Computed values

When L12 NbIr₃ is calculated with PET-OMAD-S (machine-learned potential), the Poisson's ratio (Hill average) is 0.240, the longitudinal speed of sound in a polycrystal is 5.428 km/s, the transverse speed of sound in a polycrystal is 3.174 km/s and the elastic Debye temperature is 428.3 K.
When vacancy-ordered double perovskite Rb₂PtCl₆ [#225] is calculated with r2SCAN, the Poisson's ratio (Hill average) is 0.259, the longitudinal speed of sound in a polycrystal is 2.687 km/s, the transverse speed of sound in a polycrystal is 1.532 km/s and the elastic Debye temperature is 167.9 K.
We ran PET-OMAD-S (machine-learned potential) on YZn [#166] and found that its Poisson's ratio (Hill average) is 0.282, its longitudinal speed of sound in a polycrystal is 4.122 km/s, its transverse speed of sound in a polycrystal is 2.272 km/s and its elastic Debye temperature is 269.8 K. As measured, YZn (Pm-3m) has a Debye temperature of 307 K (from the elastic constants, on a single crystal).
We ran PBEsol on LaPb₃ [#221] (at 8 GPa) and found that its Poisson's ratio (Hill average) is 0.316, its longitudinal speed of sound in a polycrystal is 3.413 km/s, its transverse speed of sound in a polycrystal is 1.771 km/s and its elastic Debye temperature is 199.2 K.